DFT results

DFT (r2SCAN) predicts that fergusonite neodymium niobate has a LTC in the direction of easiest heat flow at 300 K from the phonon Boltzmann equation at the r2SCAN level of 4.33 W/mK. DFT (r2SCAN) predicts that Ag2InGaS4 [I-42m] has a LTC in the direction of easiest heat flow at 300 K from the phonon Boltzmann equation at the r2SCAN level of 1.37 W/mK. DFT (r2SCAN) gives F2 Ge2 Ho3 Li1 O8 [C2/c] a LTC in the direction of easiest heat flow at 300 K from the phonon Boltzmann equation at the r2SCAN level of 2.87 W/mK. r²SCAN+rVV10 predicts that Ga4 Sb2 Se1 Sn1 [I-42m] has a LTC in the direction of easiest heat flow at 300 K from the phonon Boltzmann equation at the r2SCAN level of 11.65 W/mK. DFT (r2SCAN) predicts that Ga2GeS [I-42d] (temperature: 300) has a LTC in the direction of easiest heat flow at 300 K from the phonon Boltzmann equation at the r2SCAN level of 9.32 W/mK, an isotopically pure average lattice thermal conductivity at 300 K (r2SCAN, BTE) of 9.47 W/mK, a four-phonon contribution to the total scattering rate of heat-carrying phonons at 300 K (BTE, r2SCAN) of 7.9 %, a r2SCAN BTE mean free path Λ<sub>50</sub> at 50% thermal conductivity accumulation at 300 K of 108.4 nm, a κ<sub>lat</sub> along the a axis at 300 K from the phonon Boltzmann equation in r2SCAN of 9.30 W/mK and a lattice thermal cond. κ<sub>latt</sub> ∥ b (T = 300 K, r2SCAN, Boltzmann eq.) of 9.30 W/mK. r²SCAN+rVV10 gives Ge1 In1 Te3 [R-3] (temperature: 300) a LTC in the direction of easiest heat flow at 300 K from the phonon Boltzmann equation at the r2SCAN level of 2.26 W/mK, an isotopically pure average lattice thermal conductivity at 300 K (r2SCAN, BTE) of 1.76 W/mK, a four-phonon contribution to the total scattering rate of heat-carrying phonons at 300 K (BTE, r2SCAN) of 6.1 %, a r2SCAN BTE mean free path Λ<sub>50</sub> at 50% thermal conductivity accumulation at 300 K of 36.2 nm, a κ<sub>lat</sub> along the a axis at 300 K from the phonon Boltzmann equation in r2SCAN of 2.26 W/mK and a lattice thermal cond. κ<sub>latt</sub> ∥ b (T = 300 K, r2SCAN, Boltzmann eq.) of 2.26 W/mK. Experimentally, it has a thermal conductivity of 1.083 W/(m K) (polycrystal, 300 K, less the electrons' part, total conductivity less the Wiedemann-Franz electronic part). r²SCAN+rVV10 predicts that LiLaCl4 [I41/a] (temperature: 300) has a LTC in the direction of easiest heat flow at 300 K from the phonon Boltzmann equation at the r2SCAN level of 1.72 W/mK, an isotopically pure average lattice thermal conductivity at 300 K (r2SCAN, BTE) of 1.49 W/mK, a four-phonon contribution to the total scattering rate of heat-carrying phonons at 300 K (BTE, r2SCAN) of 14.0 %, a r2SCAN BTE mean free path Λ<sub>50</sub> at 50% thermal conductivity accumulation at 300 K of 24.2 nm, a κ<sub>lat</sub> along the a axis at 300 K from the phonon Boltzmann equation in r2SCAN of 1.37 W/mK and a lattice thermal cond. κ<sub>latt</sub> ∥ b (T = 300 K, r2SCAN, Boltzmann eq.) of 1.37 W/mK. r²SCAN+rVV10 gives P8 Sr5 [C2/m] a LTC in the direction of easiest heat flow at 300 K from the phonon Boltzmann equation at the r2SCAN level of 3.40 W/mK. DFT (r2SCAN) predicts that strontium indate [Fd-3m] has a LTC in the direction of easiest heat flow at 300 K from the phonon Boltzmann equation at the r2SCAN level of 9.71 W/mK. r²SCAN+rVV10 gives Ge3AsP2 [C2/m] a LTC in the direction of easiest heat flow at 300 K from the phonon Boltzmann equation at the r2SCAN level of 38.88 W/mK. DFT (r2SCAN) gives La1 Pa1 S4 [R-3m] a LTC in the direction of easiest heat flow at 300 K from the phonon Boltzmann equation at the r2SCAN level of 6.19 W/mK. DFT (r2SCAN) predicts that Hf2 Na6 O7 [C2/c] (temperature: 300) has a LTC in the direction of easiest heat flow at 300 K from the phonon Boltzmann equation at the r2SCAN level of 3.51 W/mK, an isotopically pure average lattice thermal conductivity at 300 K (r2SCAN, BTE) of 3.15 W/mK, a four-phonon contribution to the total scattering rate of heat-carrying phonons at 300 K (BTE, r2SCAN) of 8.9 %, a r2SCAN BTE mean free path Λ<sub>50</sub> at 50% thermal conductivity accumulation at 300 K of 25.8 nm, a κ<sub>lat</sub> along the a axis at 300 K from the phonon Boltzmann equation in r2SCAN of 3.29 W/mK and a lattice thermal cond. κ<sub>latt</sub> ∥ b (T = 300 K, r2SCAN, Boltzmann eq.) of 3.19 W/mK. DFT (r2SCAN) predicts that Al6C3N2 [R-3m] (temperature: 300) has a LTC in the direction of easiest heat flow at 300 K from the phonon Boltzmann equation at the r2SCAN level of 25.46 W/mK, an isotopically pure average lattice thermal conductivity at 300 K (r2SCAN, BTE) of 24.41 W/mK, a four-phonon contribution to the total scattering rate of heat-carrying phonons at 300 K (BTE, r2SCAN) of 6.6 %, a r2SCAN BTE mean free path Λ<sub>50</sub> at 50% thermal conductivity accumulation at 300 K of 37.5 nm, a κ<sub>lat</sub> along the a axis at 300 K from the phonon Boltzmann equation in r2SCAN of 25.46 W/mK and a lattice thermal cond. κ<sub>latt</sub> ∥ b (T = 300 K, r2SCAN, Boltzmann eq.) of 25.46 W/mK. DFT (r2SCAN) gives Ag2 Al1 In1 O4 [P-3m1] a LTC in the direction of easiest heat flow at 300 K from the phonon Boltzmann equation at the r2SCAN level of 18.13 W/mK. DFT (r2SCAN) gives Ga2 P4 Sn1 Zn1 [I-42m] a LTC in the direction of easiest heat flow at 300 K from the phonon Boltzmann equation at the r2SCAN level of 51.65 W/mK. DFT (r2SCAN) gives Cs1 Nd1 Te3 Zn1 [Cmcm] a LTC in the direction of easiest heat flow at 300 K from the phonon Boltzmann equation at the r2SCAN level of 1.24 W/mK. DFT (r2SCAN) predicts that Ca2 Cd3 S1 Se4 [I-4m2] has a LTC in the direction of easiest heat flow at 300 K from the phonon Boltzmann equation at the r2SCAN level of 3.58 W/mK. DFT (r2SCAN) gives Cu2 Ge1 Hg1 Se2 Te2 [C2] (remark: without scattering by electrons) a LTC in the direction of easiest heat flow at 300 K from the phonon Boltzmann equation at the r2SCAN level of 2.01 W/mK, an isotopically pure average lattice thermal conductivity at 300 K (r2SCAN, BTE) of 1.89 W/mK, a κ<sub>lat</sub> along the a axis at 300 K from the phonon Boltzmann equation in r2SCAN of 1.84 W/mK, a lattice thermal cond. κ<sub>latt</sub> ∥ b (T = 300 K, r2SCAN, Boltzmann eq.) of 2.01 W/mK and a c-axis κ<sub>lat</sub> at 300 K from first-principles Boltzmann transport (r²SCAN) of 1.96 W/mK. DFT (r2SCAN) gives wurtz-stannite Ag<sub>2</sub>CdSiS<sub>4</sub> a LTC in the direction of easiest heat flow at 300 K from the phonon Boltzmann equation at the r2SCAN level of 0.81 W/mK. DFT (r2SCAN) gives Ca1 Nb2 O4 [Pbcm] a LTC in the direction of easiest heat flow at 300 K from the phonon Boltzmann equation at the r2SCAN level of 34.39 W/mK and a ratio of polycrystalline to single-crystal lattice thermal conductivity for 50 nm grains at 300 K in r2SCAN of 43.5 %. r²SCAN+rVV10 predicts that Cd1 Cs1 Pr1 Te3 [Cmcm] has a LTC in the direction of easiest heat flow at 300 K from the phonon Boltzmann equation at the r2SCAN level of 1.37 W/mK. DFT (r2SCAN) gives S5 Te1 Y4 [C2/m] a LTC in the direction of easiest heat flow at 300 K from the phonon Boltzmann equation at the r2SCAN level of 6.11 W/mK. DFT (r2SCAN) gives Na1 O6 Se2 Y1 [Pna2<sub>1</sub>] a LTC in the direction of easiest heat flow at 300 K from the phonon Boltzmann equation at the r2SCAN level of 1.70 W/mK. DFT (r2SCAN) predicts that Sr3Ge2O7 [I4/mmm] (temperature: 300) has a LTC in the direction of easiest heat flow at 300 K from the phonon Boltzmann equation at the r2SCAN level of 9.11 W/mK, an isotopically pure average lattice thermal conductivity at 300 K (r2SCAN, BTE) of 7.84 W/mK, a four-phonon contribution to the total scattering rate of heat-carrying phonons at 300 K (BTE, r2SCAN) of 5.9 %, a r2SCAN BTE mean free path Λ<sub>50</sub> at 50% thermal conductivity accumulation at 300 K of 31.4 nm, a κ<sub>lat</sub> along the a axis at 300 K from the phonon Boltzmann equation in r2SCAN of 9.11 W/mK and a lattice thermal cond. κ<sub>latt</sub> ∥ b (T = 300 K, r2SCAN, Boltzmann eq.) of 9.11 W/mK.